Within OFR2, PdAu3 [I4/mmm] is found to have a ΔEf of -0.1 eV per atom. In experiments on PdAu3 (alloy, Fm-3m), the formation enthalpy is -32 kJ/mol (298 K, direct reaction calorimetry).

KNaZnTe2 [I-4m2] was studied in LDA, where its ΔEf equals -0.7 eV per atom.

Within revTPSS, Sc2Y [I4/mmm] is found to have a ΔEf of 0.1 eV per atom.

HgMn3Se3Te [P3m1] was studied in r²SCAN (remark: not the ground state), where its ΔEf equals -0.7 eV per atom.

Hf2AlC [R-3m] was studied in PET-OMAD-S (machine-learned potential), where its ΔEf equals -0.7 eV per atom.

Sc6Ni2PdZn3 [Cmmm] was studied in SOGGA11, where its ΔEf equals -0.5 eV per atom.

Within r²SCAN, In3AlSe6 [R3] is found to have a ΔEf of -0.7 eV per atom.

Within r²SCAN, AlYPd2 [P4/mmm] is found to have a ΔEf of -0.8 eV per atom.

Within PET-OMAD-S+D3(BJ) (machine-learned potential), Cd3SeTe2 [Imm2] is found to have a ΔEf of -0.3 eV per atom.

InGaAlBAs3N [P1] was studied in PET-MAD-S 1.6 (machine-learned potential), where its ΔEf equals -0.2 eV per atom.

Within rSCAN, V2Rh [Fd-3m] is found to have a ΔEf of -0.2 eV per atom.

Within r²SCAN, CrRu5 [Cmmm] is found to have a ΔEf of 0.2 eV per atom.